{"formula": "Mg2NiF6", "sg": "P42/mnm", "xc": "r²SCAN", "largest local moment [μB]": 1.73, "magnetic polarization J [T]": 0.00, "lowest energy among non-FM spin configurations, referenced to FM [meV per magnetic atom]": -1}
{"formula": "Cr4Gd4SiO20", "sg": "I41/amd", "xc": "r²SCAN", "remark": "the magnetic order is undecided", "largest local moment [μB]": 6.88, "magnetic polarization J [T]": 0.00, "lowest energy among non-FM spin configurations, referenced to FM [meV per magnetic atom]": -1}
{"formula": "Mo3V3Te2Se10", "sg": "P31m", "xc": "r²SCAN", "remark": "the magnetic order is undecided", "largest local moment [μB]": 1.25, "magnetic polarization J [T]": 0.09, "magnitude of the spin polarization at the Fermi level [%]": 76, "lowest energy among non-FM spin configurations, referenced to FM [meV per magnetic atom]": 0.0}
{"formula": "MnMg2N2", "sg": "P-3m1", "xc": "r2SCAN+rVV10", "remark": "the magnetic order is undecided", "largest local moment [μB]": 3.51, "magnetic polarization J [T]": 0.00}
{"formula": "Zn12ScLa11Si12", "sg": "R32", "xc": "r²SCAN", "remark": "the magnetic order is undecided", "largest local moment [μB]": 0.12, "magnetic polarization J [T]": 0.04, "magnitude of the spin polarization at the Fermi level [%]": 9}
{"formula": "Hf4Co2N", "sg": "Fd-3m", "xc": "r²SCAN", "largest local moment [μB]": 1.07, "magnetic polarization J [T]": 0.00, "magnitude of the spin polarization at the Fermi level [%]": 0.00, "lowest energy among non-FM spin configurations, referenced to FM [meV per magnetic atom]": -24}
{"formula": "In2Ru2O7", "sg": "Fd-3m", "xc": "r²SCAN", "remark": "the magnetic order is undecided", "largest local moment [μB]": 1.17, "magnetic polarization J [T]": 0.00}
{"formula": "Ti2ZnPb", "sg": "Cmmm", "xc": "r²SCAN", "largest local moment [μB]": 1.06, "magnetic polarization J [T]": 0.00, "magnitude of the spin polarization at the Fermi level [%]": 0.00, "lowest energy among non-FM spin configurations, referenced to FM [meV per magnetic atom]": -26.5}
{"formula": "Ni12Zn7GdO31F", "sg": "Cm", "xc": "r2SCAN+U", "remark": "the magnetic order is undecided", "largest local moment [μB]": 6.78, "magnetic polarization J [T]": 0.20, "lowest energy among non-FM spin configurations, referenced to FM [meV per magnetic atom]": 0.0}
{"formula": "IrRu3Ag6Li2O12", "sg": "P312", "xc": "r²SCAN", "largest local moment [μB]": 1.29, "magnetic polarization J [T]": 0.28, "magnitude of the spin polarization at the Fermi level [%]": 100, "lowest energy among non-FM spin configurations, referenced to FM [meV per magnetic atom]": 7.3}
{"formula": "FeMn4GeB2", "sg": "I4/mcm", "xc": "r²SCAN", "largest local moment [μB]": 2.62, "magnetic polarization J [T]": 1.65, "magnitude of the spin polarization at the Fermi level [%]": 26, "lowest energy among non-FM spin configurations, referenced to FM [meV per magnetic atom]": 23}
{"formula": "Ga4VTi3", "sg": "Pmma", "xc": "r²SCAN", "largest local moment [μB]": 1.26, "magnetic polarization J [T]": 0.00, "magnitude of the spin polarization at the Fermi level [%]": 0.00, "lowest energy among non-FM spin configurations, referenced to FM [meV per magnetic atom]": -64}
{"formula": "Pt2MnAl", "sg": "I4/mmm", "xc": "r²SCAN", "largest local moment [μB]": 3.97, "magnetic polarization J [T]": 0.88, "magnitude of the spin polarization at the Fermi level [%]": 15, "lowest energy among non-FM spin configurations, referenced to FM [meV per magnetic atom]": 53}
{"formula": "Fe7CuSi4O16", "sg": "Pc", "xc": "r2SCAN+U", "largest local moment [μB]": 3.50, "magnetic polarization J [T]": 0.00, "lowest energy among non-FM spin configurations, referenced to FM [meV per magnetic atom]": -14}
{"formula": "Al2NiCo3Fe2", "sg": "Pn-3m", "xc": "r²SCAN", "largest local moment [μB]": 3.08, "magnetic polarization J [T]": 1.37, "magnitude of the spin polarization at the Fermi level [%]": 11, "lowest energy among non-FM spin configurations, referenced to FM [meV per magnetic atom]": 139.4}
{"formula": "IrOs2FeMn2", "sg": "Pmma", "xc": "r²SCAN", "largest local moment [μB]": 3.24, "magnetic polarization J [T]": 0.00, "magnitude of the spin polarization at the Fermi level [%]": 0.00, "lowest energy among non-FM spin configurations, referenced to FM [meV per magnetic atom]": -135}
{"formula": "Rb7SrCe3GdS12", "sg": "P2", "xc": "r2SCAN+rVV10", "remark": "the magnetic order is undecided", "largest local moment [μB]": 6.97, "magnetic polarization J [T]": 0.12, "lowest energy among non-FM spin configurations, referenced to FM [meV per magnetic atom]": 0.0}
{"formula": "Al35VN36", "sg": "P3m1", "xc": "r²SCAN", "remark": "the magnetic order is undecided", "largest local moment [μB]": 1.46, "magnetic polarization J [T]": 0.03, "lowest energy among non-FM spin configurations, referenced to FM [meV per magnetic atom]": 0.0}
{"formula": "W6GdLa3O24", "sg": "C2", "xc": "r²SCAN", "remark": "the magnetic order is undecided", "largest local moment [μB]": 6.90, "magnetic polarization J [T]": 0.16, "lowest energy among non-FM spin configurations, referenced to FM [meV per magnetic atom]": 0.0}
{"formula": "Mn14CuS14I", "sg": "I-4", "xc": "HSE06", "largest local moment [μB]": 4.31, "magnetic polarization J [T]": 0.00, "lowest energy among non-FM spin configurations, referenced to FM [meV per magnetic atom]": -108}
{"formula": "CoTi6Si2", "sg": "P-62m", "xc": "r2SCAN+rVV10", "largest local moment [μB]": 0.43, "magnetic polarization J [T]": 0.00, "magnitude of the spin polarization at the Fermi level [%]": 0.00, "lowest energy among non-FM spin configurations, referenced to FM [meV per magnetic atom]": -6}
{"formula": "MoIrO4", "sg": "P2/c", "xc": "r2SCAN+U", "largest local moment [μB]": 1.11, "magnetic polarization J [T]": 0.18, "magnitude of the spin polarization at the Fermi level [%]": 99, "lowest energy among non-FM spin configurations, referenced to FM [meV per magnetic atom]": 41.7}
{"formula": "AlGd", "sg": "Pbcm", "xc": "r²SCAN", "remark": "the magnetic order is undecided", "largest local moment [μB]": 7.34, "magnetic polarization J [T]": 1.85, "magnitude of the spin polarization at the Fermi level [%]": 32, "lowest energy among non-FM spin configurations, referenced to FM [meV per magnetic atom]": 3}
{"formula": "Fe2Cu2Si", "sg": "Cmcm", "xc": "r²SCAN", "largest local moment [μB]": 2.87, "magnetic polarization J [T]": 1.01, "magnitude of the spin polarization at the Fermi level [%]": 11, "lowest energy among non-FM spin configurations, referenced to FM [meV per magnetic atom]": 21}
{"formula": "NiSeO3", "sg": "Pnma", "xc": "r2SCAN+U", "largest local moment [μB]": 1.71, "magnetic polarization J [T]": 0.00, "lowest energy among non-FM spin configurations, referenced to FM [meV per magnetic atom]": -19, "measured": "ordered moment = 2.11 μB (for Ni, 2.3 K, neutron powder diffraction)"}
{"formula": "CoCdS2", "sg": "Pna21", "xc": "r2SCAN+rVV10", "largest local moment [μB]": 2.25, "magnetic polarization J [T]": 0.00, "lowest energy among non-FM spin configurations, referenced to FM [meV per magnetic atom]": -111.4}
{"formula": "PdF2", "sg": "Pa-3", "xc": "HSE06", "largest local moment [μB]": 1.46, "magnetic polarization J [T]": 0.00, "lowest energy among non-FM spin configurations, referenced to FM [meV per magnetic atom]": -50}
{"formula": "Dy2O2I", "sg": "P-3m1", "xc": "r2SCAN+rVV10", "remark": "4f moments left out; the magnetic order is undecided", "largest local moment [μB]": 0.05, "magnetic polarization J [T]": 0.07, "magnitude of the spin polarization at the Fermi level [%]": 37}
{"formula": "T′-CuLa2O4", "xc": "r²SCAN", "largest local moment [μB]": 0.48, "magnetic polarization J [T]": 0.00, "lowest energy among non-FM spin configurations, referenced to FM [meV per magnetic atom]": -41, "measured": "CuLa2O4 (Cmce): ordered moment = 0.5 μB (for Cu, approximate)"}
{"formula": "Ni2Pr2Li", "sg": "Cmmm", "xc": "r²SCAN", "remark": "4f moments left out; the magnetic order is undecided", "largest local moment [μB]": 0.03, "magnetic polarization J [T]": 0.03, "magnitude of the spin polarization at the Fermi level [%]": 0.00}
{"formula": "La3SmNi4", "sg": "P3m1", "xc": "r²SCAN", "remark": "4f moments left out", "largest local moment [μB]": 0.15, "magnetic polarization J [T]": 0.00, "magnitude of the spin polarization at the Fermi level [%]": 2, "lowest energy among non-FM spin configurations, referenced to FM [meV per magnetic atom]": 4}
{"formula": "Ba9Ca3La4Fe8O30", "sg": "P1", "xc": "r2SCAN+U", "remark": "the magnetic order is undecided", "largest local moment [μB]": 3.85, "magnetic polarization J [T]": 0.28, "lowest energy among non-FM spin configurations, referenced to FM [meV per magnetic atom]": -64}